Simulation summary

## Co4 Hf1 Si4 Zr1 (Cmmm)
MACE-MPA-0 (machine-learned potential) results
formation enthalpy: -0.79 eV atom⁻¹

## Pt1 Te1 (R3̄m)
optB88-vdW results
DOS within ~0.4 eV of EF: 0.471 states/eV per atom

## ordered LiCl₀.₅Br₀.₅ (P3m1), (112̄0) surface plane, 16.0 Å thick
DFT-PBE results
remark: doubtful: it includes the strain energy of another functional's geometry
surface energy σ: 0.16 J m⁻²

## ordered RuP₀.₅Sb₀.₅ (Pmn2₁), neutral interstitial P, 32 atoms per supercell
r2SCAN+D3(BJ) results
DOS within ~0.4 eV of EF: 0.454 states/eV per atom

## Hf1 N1 Ti1 (Cmmm)
SevenNet-l3i5 (machine-learned potential) results
V/N: 14.0 Å3/atom

## C1 Ge1 Si1 Sn1 (R3m)
DFT-PBEsol results
remark: doubtful: it includes the strain energy of another functional's geometry
formation enthalpy: 0.38 eV atom⁻¹

## BaZrTe6 (Amm2)
PBE+D3(BJ) results
V/N: 30.4 Å3/atom

## ordered Cd₀.₇₅Hg₀.₂₅Te (P4̄3m)
DFT-PBE results
V/N: 36.9 Å3/atom

## Cd1 O6 Sn5 (Pm)
MACE-MPA-0 (machine-learned potential) results
remark: doubtful: it includes the strain energy of another functional's geometry
formation enthalpy: -1.32 eV atom⁻¹

## L12 PdCu₃, (111) surface plane, 8.6 Å thick
DFT-PBE results
DOS within ~0.2 eV of EF: 0.322 states/eV per atom

## 1T-titanium diselenide, neutral Li interstitial defect, 27-atom supercell at -3.6% (0001) epitaxial strain
GFN1-xTB (tight binding) results
remark: doubtful: it relaxed to a cell whose proportions differ from the given one's by over 8%
DOS within ~0.4 eV of EF: 0.790 states/eV per atom

## antimony sulfoiodide (SbSI) (Pnma), neutral Sb on the I site, 24 atoms per supercell
HSE06@PBE results
theoretical energy gap between occupied and unoccupied states: 0.717 eV

## Bi3 Sr4 (I4̄3d), Ge-for-Bi substitution, doped with 8.33% germanium
DFT-PBE results
remark: doubtful
DOS within ~0.4 eV of EF: 0.578 states/eV per atom

## Ge2 Ni1 Zr1 (Pmn2₁), (100) surface plane, 5.9 Å thick
RPBE results
work function: 3.96 eV

## Bi1 Br1 I5 Sb1, 2D sheet
DFT (LDA) results
remark: doubtful
ionization energy: 6.32 eV

## ordered Ga₀.₇₅Al₀.₂₅N (P3m1), (112̄0) surface plane, 6.3 Å thick
HSE06@PBE results
theoretical smallest direct gap: 3.325 eV
experiment: Ga0.75Al0.25N (alloy, P63mc): band gap = 3.95 eV (film, 106 nm, 300 K, spectroscopic ellipsometry)

## tungstenite (tungsten disulfide) (P6₃/mmc), 2D sheet, thickness of 2 layers
DFT (LDA) results
electron affinity χ: 4.25 eV
experiment: WS2 (R3m): electron affinity = 3.62 eV (film, 1 layer, inverse photoemission with UPS)

## Al3 As1 P2 (P3m1)
hybrid DFT (HSE06) results
theoretical smallest direct gap: 3.251 eV

## ordered WS₁.₅Se₀.₅ (Pm), 2D sheet, thickness of 2 layers
DFT (LDA) results
theoretical smallest direct gap: 1.625 eV

## Ti2SiGe (Pmmm), neutral Ti-on-Si antisite, under -1.2% of biaxial strain in the (100) plane (on the ordered crystal's own axes), 32-atom cell, from the pure elements
PET-OMat-S (machine-learned potential) results
E_f: 0.44 eV

## antimony selenide (Sb₂Se₃) (Pnma), 2D sheet, thickness of 2 layers
DFT (LDA) results
electron affinity χ: 4.41 eV
experiment: Sb2Se3 (Pnma): electron affinity = 4.15 eV

## Cu6 K1 Rb1 S4 (Cm)
PET-MAD-S 1.6 (machine-learned potential) results
shear sound speed (polycrystalline): 2.131 km/s
Debye temperature from elastic constants: 269.0 K

## Cl3 Rb1 Sr1 (P4/mbm)
DFT-PBE results
formation enthalpy: -2.30 eV atom⁻¹

## C1 Hf1 N1 Ti1 (P4/mmm), (110) surface plane, 9.0 Å thick
DFT-PBEsol results
remark: doubtful: it includes the strain energy of another functional's geometry
surface energy σ: 1.54 J m⁻²

## MgZnCdO3 (Cm)
SevenNet-l3i5 (machine-learned potential) results
formation enthalpy: -1.68 eV atom⁻¹

## C1 Ca1 F1 K1 O3 (P6̄m2), Na-for-K substitution, 1/4 substitution
DFT-PBE results
substitution energy: 0.40 eV

## Al2 Ru1 (I4/mmm), (110) surface plane, 4.5 Å thick
DFT (r2SCAN) results
theoretical VBM–CBM gap: 0.00 eV
experiment: bulk Al2 Ru1 (Fddd): band gap = 0.3 eV (polycrystal, 95% dense, Arrhenius fit of resistivity above 500 K)

## Ge9 Si2 Sn1 (Cm)
DFT (r2SCAN) results
theoretical density: 4.944 g/cm³
mean nearest-neighbour (NN) spacing: 2.441 Å
cell length a: 14.98 Å
unit-cell edge length b: 4.016 Å
lattice constant c: 9.628 Å
β angle of the conventional unit cell: 106.0 deg

## Ga1 N3 Sc2 (Cmc2₁)
DFT-PBEsol results
highest phonon frequency at q = 0 for the cell used in the calculation: 664.4 cm^-1

## ordered AlAs₀.₂₅P₀.₇₅ (P4̄3m)
RPBE results
V/N: 21.9 Å3/atom

## Bi3 S1 Sb3 Se8, 2D sheet
DFT-PBE results
formation enthalpy: -0.32 eV atom⁻¹

## wurtzite indium nitride (P6₃mc), (112̄0) surface plane, 3.6 Å thick
DFT-PBE results
theoretical VBM–CBM gap: 1.07 eV
experiment: bulk InN (P63mc): band gap = 0.7 eV (300 K, direct)